[HSE06@PBE] GeInSbSe4, sheet: calculated band gap E_g = 0.85 eV
[rVV10] cadmium tin telluride (CdSnTe2) (P-6m2, #187): formation energy per atom = -0.13 eV/atom
[EAM (force field)] Mo3Ni (Pm-3m): arithmetic mean of the Voigt and Reuss shear moduli = 29.96 GPa, Hill Young's modulus E_H = 82.11 GPa, elastic stiffness constant C11 = 118.6 GPa, elastic stiffness constant C12 = 99.12 GPa, elastic stiffness constant C44 = 60.67 GPa, Poisson's ratio ν_H in the Hill approximation = 0.370
[DFT (r2SCAN)] niobium chromium nitride (Nb3CrN4) (Imm2, #44), -1.5% biaxial strain parallel to (010): DOS at E_F = 0.333 states/eV per atom, E_strained − E_unstrained = 10.67 meV atom⁻¹, average in-plane stress (σ_xx + σ_yy)/2 (tensile > 0) = -11.45 GPa
[PBE+D3(BJ)] titanium molybdenum sulfide (TiMoS4) (P-6m2, #187), -1.5% biaxial strain parallel to (0001): volume = 17.3 Å^3/atom
[DFT (PBEsol)] strontium zinc germanide (SrZn2Ge2) (I4/mmm, #139), [100] axis strained by +2%, remaining dimensions unchanged: DOS within ~0.2 eV of E_F = 0.229 states/eV per atom, E_strained − E_unstrained = 2.566 meV atom⁻¹, uniaxial stress (tension positive) = 2.021 GPa
[hybrid DFT (HSE06)] rock-salt NaBr, -1.5% biaxial strain parallel to (111): calculated lowest direct band-gap energy E_dir = 5.208 eV; vs experiment: unstrained NaBr (Fm-3m): band gap = 7.1 eV
[DFT (PBE)] OsFe2Si2P10 (P-1, #2): unit-cell edge length a = 4.812 angstrom, lattice constant b = 6.979 angstrom, unit-cell edge length c = 7.266 angstrom
[DFT (r2SCAN)] CsSnCl2Br (P4/mmm), +3% biaxial strain in the (001) plane, other dimensions held: calculated lowest direct band-gap energy E_dir = 1.140 eV; vs experiment: unstrained CsSnCl2Br (alloy, Pm-3m): band gap = 2.42 eV (diffuse reflectance)
[DFT (PBEsol)] intermetallic Ca2CoAg (P4/mmm, #123): volume = 21.4 Å^3/atom
[DFT (r2SCAN)] barium strontium hafnium oxide (BaSrHf2O6) (P4/mmm, #123) (remark: doubtful): directionally averaged hole effective mass (harmonic mean) = 1.235 mₑ
[PET-OMat-S (machine-learned potential)] Ga3AlP2As2 (Pmm2, #25), -1% uniaxial strain parallel to [001]: E_strained − E_unstrained = 0.520 meV atom⁻¹, uniaxial stress (tension positive) = -0.753 GPa
[HSE06@PBE] wurtzite AlSb: calculated band gap E_g = 1.50 eV; vs experiment: AlSb (F-43m): band gap = 1.58 eV (indirect)
[r²SCAN+D3(BJ)] gamma-GaSe, +2.4% biaxial strain in (0001), no Poisson relaxation: lowest zone-center optical phonon frequency (negative if imaginary) = 61.07 cm^-1
[DFT (PBEsol)] thallium selenide (Tl2Se), sheet: calculated band gap E_g = 1.07 eV
[DFT (PBEsol)] lithium lead oxide (Li8PbO6) (R-3, #148): lowest zone-center optical phonon frequency (negative if imaginary) = 172.9 cm^-1, ε_∞ (isotropic average) = 3.696, orientationally averaged refractive index in the long-wavelength limit = 1.923, extraordinary minus ordinary refractive index = 0.054
[DFT (PBEsol)] FeSi-type CoSi, -1.5% uniaxial strain parallel to [110]: E_strained − E_unstrained = 2.554 meV atom⁻¹
[DFT (PBEsol)] lanthanum lutetium scandium oxide (La4LuSc3O12) (P-1, #2), +1% uniaxial strain parallel to [001] (remark: doubtful): directionally averaged hole effective mass (harmonic mean) = 1.101 mₑ
[PBE+D3(BJ)] NbPBr (P-6m2), -1.5% biaxial strain in the (0001) plane: unit-cell edge length a = 3.213 angstrom, unit-cell edge length c = 12.67 angstrom, theoretical density = 5.974 g/cm³, average distance from each atom to its closest neighbor = 2.578 angstrom, minimum first-shell distance around P = 2.514 angstrom, distance from phosphorus to the furthest atom in its first coordination sphere = 2.514 angstrom
[DFT (PBEsol)] rock-salt ZrN (Fm-3m, #225), +3% biaxial strain parallel to (110): volume = 12.3 Å^3/atom; vs experiment: unstrained ZrN (Fm-3m): volume = 11.99 Å³/atom (diffraction)
[GW (G0W0@PBE)] cubic BSb: calculated lowest direct band-gap energy E_dir = 3.021 eV
[PET-MAD-S 1.6 (machine-learned potential)] Ti2CSi (Pmmn): formation energy per atom = -0.69 eV/atom
[PET-OMat-S (machine-learned potential)] RuCoSi4 (R-3m), at 8 GPa: volume = 13.4 Å^3/atom
[r²SCAN+D3(BJ)] BiS2 (C2/m): volume = 24.0 Å^3/atom